Computed values

Within revTPSS, W2TiVO8 (space group Cm) (remark: doubtful: it includes the strain energy of another functional's geometry) is found to have an enthalpy of formation of -2.14 eV per atom.

Al (space group I41/amd) was studied in r²SCAN (remark: doubtful), where its average volume per atom equals 18.7 A^3/atom. In the lab, Al (Fm-3m) shows a volume of 16.41 Å³/atom (diffraction).